Formula & Space group & System & Functional & Remark & Result & measured \\
\hline
B1 SrS & - & - & PBEsol+D3(BJ) & - & me* 0.39 m_0 & - \\
ZnHfP₂ & No. 160 & - & LAK & - & me* 0.87 m_0 & - \\
Pt2CoIrSi4 & Pm & - & PBE & - & volumetric mass density 10.99 g/cm^3; ⟨dNN⟩ 2.378 Å; lattice parameter a 5.390 Å; cell length b 3.505 Å; lattice parameter c 6.025 Å; lattice parameter β (conventional cell) 90.20 deg & - \\
WMoN2 & P63/mmc & - & PET-OMat-S (machine-learned potential) & - & G_Hill 200.4 GPa; E_Hill 510.9 GPa; elastic tensor component C11 615.5 GPa; elastic tensor component C12 267.2 GPa; elastic tensor component C13 226.3 GPa; elastic tensor component C33 738.1 GPa & - \\
Cd3S2Se & C2/m & -1.2% biaxial strain in the (001) plane & PBEsol & - & lattice parameter a 16.68 Å; cell length b 3.832 Å; lattice parameter c 7.857 Å; volumetric mass density 6.510 g/cm^3; ⟨dNN⟩ 2.657 Å; shortest center-to-vertex distance in the Se coordination polyhedron 2.656 Å & - \\
Hf₂MoNb₂N₅ & No. 107 & - & LDA & - & electronic density of states near the Fermi level (within about 0.2 eV) 0.415 states/eV per atom & - \\
HfTi₃NbN₅ & No. 160 & biaxial ε∥ = -1%, (0001) plane & r2SCAN & - & electronic density of states near the Fermi level (within about 0.2 eV) 0.382 states/eV per atom & - \\
cubic RbZnF₃ & - & biaxial ε∥ = +0.5%, (111) plane & PBE & - & volume per atom 14.8 A^3/atom & unstrained RbZnF3 (P63/mmc): volume = 14.50 Å³/atom (diffraction) \\
InGa₅As₃Sb₃ & No. 8 & shear strain of +4.5% between the [100] and [010] directions & PBEsol & - & ⟨dNN⟩ 2.518 Å; shortest center-to-vertex distance in the Ga coordination polyhedron 2.442 Å; first-shell Ga bond distance (max.) 2.680 Å & - \\
K₃RbCr₂O₈ & No. 164 & - & HSE06 & doubtful & theoretical minimum direct band gap 4.431 eV & - \\
Cu2In2S3Se & C2 & -1% biaxial strain in the (001) plane & PBEsol & - & first-shell Cu bond distance (max.) 2.425 Å; strain component in the direction normal to (001) 1.166 % & - \\
Pb₂SnTiO₆ & No. 123 & at 12 gigapascals & PBEsol & - & theoretical minimum direct band gap 2.457 eV & - \\
SnSi₂ & No. 44 & - & PBE & - & volume per atom 25.1 A^3/atom & - \\
Al₂PSb & No. 160 & at 8 gigapascals & PBEsol & - & frequency of the lowest Γ-point optical mode (negative values denote imaginary frequencies) 48.88 cm⁻¹ & - \\
Ba2ZrTiO6 & P4/mmm & - & rigid-ion Morse (force field) & without LO-TO splitting & highest-frequency Γ mode without LO–TO splitting 877 cm⁻¹ & - \\
Ga₂Al₃As₅ & No. 119 & +1.6% biaxial (001) strain at constant perpendicular cell length & PBE & - & directional harmonic mean hole mass ⟨1/mh*⟩⁻¹ 0.143 m_0; E(ε) − E(0) 5.207 meV atom⁻¹; mean in-plane stress (negative in compression) 2.210 GPa & - \\